* cubic La₃GdO (100) surface [Pm-3m]: r²SCAN surface energy 0.82 J m⁻²
* tetragonal Ti₂TcIn [P4/mmm]: linear response in r2SCAN total EPC strength 0.19
* monoclinic cobalt diphosphide [P2₁/c]: HSE calculated lowest direct bandgap 0.77 eV; vs experimental value: band gap 0.34 eV (powder, temperature dependence of resistivity)
* orthorhombic InSbSe [Pnma]: r2SCAN+rVV10 bulk modulus K 23 GPa
* fcc zinc (111) surface: r²SCAN surface energy 0.49 J m⁻²; vs experimental value: Zn (P63/mmc): mean surface energy 0.83 J/m² (solid-vapor, at the melting point)
* Fe2Al9 [P21/c]: r²SCAN atomic volume 14.9 Å³ per atom
* tetragonal ErNi₂P₂ (103) surface [I4/mmm], no spin: r²SCAN surface energy 1.12 J m⁻²
* perovskite praseodymium scandate (121) surface: r²SCAN (remark: 4f levels left out) VBM depth below vacuum 6.14 eV
* tetragonal ZrTaOs [P4/nmm]: r²SCAN volumetric mass density 14.30 g/cm3, energy above the convex hull of competing phases 72 meV atom⁻¹, atomisation energy per atom 7.65 eV atom⁻¹, total density of states (TDOS) at E_F 0.40 per eV per atom
* rhombohedral Bi₂GeS₄ [R-3m]: rev-vdW-DF2 volumetric mass density 6.02 g/cm3, energy above the convex hull of competing phases 33 meV atom⁻¹
* rhombohedral AlB [R-3m]: phonons alone in r2SCAN, at 300 K electron λ_mfp (300 K, r2SCAN) 20.1 nm
* CsCl-type LiHg [Pm-3m]: r²SCAN bulk modulus K 36 GPa